* Co1 Sc2 Zr1 (#63): DFT (r2SCAN) ρ_calc 4.95 g/cc, energy above the lowest-energy combination of other phases 52 meV/atom, E_coh 4.74 eV/atom, N(E_F) 0.81 per eV per atom
* scheelite-type CaMoO4 (#88): hybrid DFT (HSE06) computed bandgap energy 4.87 eV [experiment: band gap 4.5 eV (tetragonal scheelite, single crystal, optical absorption)]
* Ga1 Ta2 (310) surface (#140): DFT (r2SCAN) workfunction 3.96 eV
* Co1 La1 Ni4 (041) surface (#65): DFT (r2SCAN) γ_surf 1.80 J/m^2